hexagonal Sr3Na3P2Sb in P-62m was studied in vdW-DF2, where its lowest zone-center optical phonon frequency (negative if imaginary) equals 70.86 cm⁻¹.
hexagonal LiAuSn intermetallic in P63/mmc was studied in r2SCAN, where its volume equals 19.4 Å³/atom. In experiments on it, the volume is 19.01 Å³/atom (diffraction).
Within HSE06, orthorhombic TiPb intermetallic in Cmcm is found to have a ΔHf of 0.08 eV atom⁻¹.
Within r2SCAN, orthorhombic W2RuPt intermetallic in Pmmm is found to have a ρ(300 K) of 13.6 μΩ cm.
Within r2SCAN, tetragonal CZTS (Cu2ZnSnS4) in P-42m (-3.6% biaxial strain in the (001) plane, other dimensions held) is found to have an elastic strain energy of 29.53 meV/atom and an average in-plane stress (tensile positive) of -7.233 GPa.
Within PET-OMAD-S (machine-learned potential), hexagonal PdAl2 intermetallic in P-62m is found to have a lowest zone-center optical phonon frequency (negative if imaginary) of 86.99 cm⁻¹.
tetragonal TlCuGeS4 in I-4 was studied in DD-RSH-CAM, where its computed band gap equals 1.80 eV.
Within PBEsol, orthorhombic Ru2AgCu3 intermetallic in Amm2 is found to have a volume of 13.2 Å³/atom.